pyrochlore Lu<sub>2</sub>V<sub>2</sub>O<sub>7</sub>; r²SCANh; largest local moment: 0.83 μB; magnetization: 0.19 T; FM stabilisation energy against the most favourable competing order: 7 meV per magnetic atom [expt.: ordered moment 0.97 μB (powder, for V, 5 K, SQUID saturation moment per V), saturation moment per atom 0.169 μB (pyrochlore, 4.2 K)]
hexagonal Lu<sub>6</sub>FeBi<sub>2</sub> (P-62m, hexagonal); r²SCAN+rVV10; largest local moment: 2.39 μB; magnetization: 0.05 T; unsigned degree of spin polarisation at E<sub>F</sub>: 59 %; FM stabilisation energy against the most favourable competing order: 8 meV per magnetic atom
monoclinic Co<sub>3</sub>Ni<sub>8</sub> (C2/m, monoclinic); r²SCAN; largest local moment: 2.00 μB; magnetization: 1.14 T; unsigned degree of spin polarisation at E<sub>F</sub>: 69 %; FM stabilisation energy against the most favourable competing order: 32 meV per magnetic atom
hexagonal Lu<sub>2</sub>Co<sub>12</sub>P<sub>7</sub> (P-6, hexagonal); r²SCAN; largest local moment: 1.23 μB; magnetization: 0.30 T; unsigned degree of spin polarisation at E<sub>F</sub>: 26 %; FM stabilisation energy against the most favourable competing order: 11 meV per magnetic atom [expt.: saturation moment per atom 0.19 μB]
monoclinic Cs<sub>2</sub>ReF<sub>7</sub> (C2/c, monoclinic); r²SCAN (remark: the magnetic order is undecided); largest local moment: 0.99 μB; magnetization: 0.13 T; FM stabilisation energy against the most favourable competing order: 0.0 meV per magnetic atom
orthorhombic MnIn<sub>2</sub>F<sub>6</sub> (Pnma, orthorhombic); r²SCAN+U; largest local moment: 4.24 μB; magnetization: 0.00 T; FM stabilisation energy against the most favourable competing order: -4 meV per magnetic atom
monoclinic Sr<sub>5</sub>Al<sub>6</sub> (C2/m, monoclinic); r²SCAN (remark: the magnetic order is undecided); largest local moment: 0.08 μB; magnetization: 0.02 T; unsigned degree of spin polarisation at E<sub>F</sub>: 2 %
FeCo3Al2 (P-3m1); r²SCAN; largest local moment: 2.90 μB; magnetization: 0.88 T; unsigned degree of spin polarisation at E<sub>F</sub>: 28 %; FM stabilisation energy against the most favourable competing order: 59 meV per magnetic atom
tetragonal NiRhTeO<sub>6</sub> (P4<sub>2</sub>nm, tetragonal); r²SCAN+U (remark: the magnetic order is undecided); largest local moment: 1.71 μB; magnetization: 0.36 T; FM stabilisation energy against the most favourable competing order: 2 meV per magnetic atom
Ag2InF6 (P42/mnm); r²SCAN; largest local moment: 0.33 μB; magnetization: 0.09 T; unsigned degree of spin polarisation at E<sub>F</sub>: 100 %; FM stabilisation energy against the most favourable competing order: 6 meV per magnetic atom
mu-Ta<sub>6</sub>Co<sub>7</sub>; r²SCAN; largest local moment: 1.69 μB; magnetization: 0.00 T; unsigned degree of spin polarisation at E<sub>F</sub>: 0.00 %; FM stabilisation energy against the most favourable competing order: -14 meV per magnetic atom
NaCu2O2 (Pnma); r²SCAN; largest local moment: 0.60 μB; magnetization: 0.00 T; FM stabilisation energy against the most favourable competing order: -5 meV per magnetic atom [expt.: ordered moment 0.56 μB (for Cu, on the magnetic Cu²⁺ site, by neutron diffraction)]
Mn4RhS8 (C2/m); r²SCAN; largest local moment: 3.63 μB; magnetization: 0.00 T; FM stabilisation energy against the most favourable competing order: -50 meV per magnetic atom
ZrFe6Ge4 (R-3m); r²SCAN; largest local moment: 2.72 μB; magnetization: 0.00 T; unsigned degree of spin polarisation at E<sub>F</sub>: 0.00 %; FM stabilisation energy against the most favourable competing order: -14 meV per magnetic atom
tetragonal BaLaFeO<sub>4</sub> (I4mm, tetragonal); HSE06; largest local moment: 3.90 μB; magnetization: 0.00 T; FM stabilisation energy against the most favourable competing order: -184 meV per magnetic atom
monoclinic AlCrW<sub>2</sub>O<sub>8</sub> (P2/c, monoclinic); r²SCAN+U; largest local moment: 2.44 μB; magnetization: 0.00 T; FM stabilisation energy against the most favourable competing order: -21 meV per magnetic atom
Sc2AlTi2N3 (P63/mmc); r²SCAN (remark: the magnetic order is undecided); largest local moment: 0.15 μB; magnetization: 0.07 T; unsigned degree of spin polarisation at E<sub>F</sub>: 20 %; FM stabilisation energy against the most favourable competing order: 3 meV per magnetic atom
monoclinic Ni<sub>4</sub>(PO<sub>4</sub>)<sub>3</sub> (P2<sub>1</sub>/c, monoclinic); r²SCAN+U (remark: the magnetic order is undecided); largest local moment: 1.72 μB; magnetization: 0.17 T; unsigned degree of spin polarisation at E<sub>F</sub>: 100 %; FM stabilisation energy against the most favourable competing order: -2 meV per magnetic atom
monoclinic VOF<sub>2</sub> (Cc, monoclinic); r²SCAN+U; largest local moment: 0.74 μB; magnetization: 0.00 T; FM stabilisation energy against the most favourable competing order: -5 meV per magnetic atom
hexagonal La<sub>5</sub>Sn<sub>3</sub> (P6<sub>3</sub>/mcm, hexagonal); r²SCAN+rVV10; largest local moment: 0.32 μB; magnetization: 0.12 T; unsigned degree of spin polarisation at E<sub>F</sub>: 59 %; FM stabilisation energy against the most favourable competing order: 22 meV per magnetic atom
monoclinic Bi<sub>5</sub>Ir<sub>2</sub>O<sub>12</sub> (C2/m, monoclinic); r²SCAN; largest local moment: 0.25 μB; magnetization: 0.00 T; unsigned degree of spin polarisation at E<sub>F</sub>: 0.00 %; FM stabilisation energy against the most favourable competing order: -6 meV per magnetic atom
Mn6AlSi (C2/m); r²SCAN (remark: the magnetic order is undecided); largest local moment: 3.32 μB; magnetization: 0.00 T; unsigned degree of spin polarisation at E<sub>F</sub>: 0.00 %
monoclinic Li<sub>4</sub>MnFe<sub>3</sub>O<sub>8</sub> (C2/m, monoclinic); r²SCAN+U; largest local moment: 3.98 μB; magnetization: 0.00 T; FM stabilisation energy against the most favourable competing order: -21 meV per magnetic atom
orthorhombic Y<sub>4</sub>CdGa<sub>3</sub> (Imm2, orthorhombic); r²SCAN; largest local moment: 0.13 μB; magnetization: 0.06 T; unsigned degree of spin polarisation at E<sub>F</sub>: 39 %; FM stabilisation energy against the most favourable competing order: 13 meV per magnetic atom
rhombohedral CrFe<sub>11</sub>Si<sub>4</sub> (R-3m, rhombohedral); r²SCAN; largest local moment: 2.70 μB; magnetization: 0.00 T; unsigned degree of spin polarisation at E<sub>F</sub>: 0.00 %
SrPrCuGaO5 (Cc); r²SCAN (remark: 4f moments left out); largest local moment: 0.52 μB; magnetization: 0.00 T
orthorhombic Sr<sub>7</sub>In<sub>3</sub>O<sub>2</sub> (Cmmm, orthorhombic); r²SCAN (remark: the magnetic order is undecided); largest local moment: 0.10 μB; magnetization: 0.01 T; unsigned degree of spin polarisation at E<sub>F</sub>: 12 %
monoclinic CuTi<sub>2</sub>O<sub>2</sub>(PO<sub>4</sub>)<sub>2</sub> (P2<sub>1</sub>/c, monoclinic); r²SCAN+U (remark: the magnetic order is undecided); largest local moment: 0.74 μB; magnetization: 0.07 T; FM stabilisation energy against the most favourable competing order: 0.0 meV per magnetic atom
orthorhombic Sc<sub>3</sub>Zr<sub>2</sub>In<sub>3</sub> (Immm, orthorhombic); r²SCAN (remark: the magnetic order is undecided); largest local moment: 0.36 μB; magnetization: 0.00 T; unsigned degree of spin polarisation at E<sub>F</sub>: 0.00 %; FM stabilisation energy against the most favourable competing order: -4 meV per magnetic atom
Ni3AlO6 (P-3m1); r²SCAN (remark: the magnetic order is undecided); largest local moment: 1.62 μB; magnetization: 0.36 T; unsigned degree of spin polarisation at E<sub>F</sub>: 100 %; FM stabilisation energy against the most favourable competing order: 1 meV per magnetic atom
monoclinic Ti<sub>8</sub>O<sub>13</sub> (C2/m, monoclinic); r²SCAN (remark: the magnetic order is undecided); largest local moment: 0.26 μB; magnetization: 0.07 T; unsigned degree of spin polarisation at E<sub>F</sub>: 28 %; FM stabilisation energy against the most favourable competing order: -1 meV per magnetic atom
tetragonal W<sub>2</sub>MnB<sub>2</sub> (P4/mbm, tetragonal); r²SCAN; largest local moment: 2.43 μB; magnetization: 0.00 T; unsigned degree of spin polarisation at E<sub>F</sub>: 0.00 %; FM stabilisation energy against the most favourable competing order: -37 meV per magnetic atom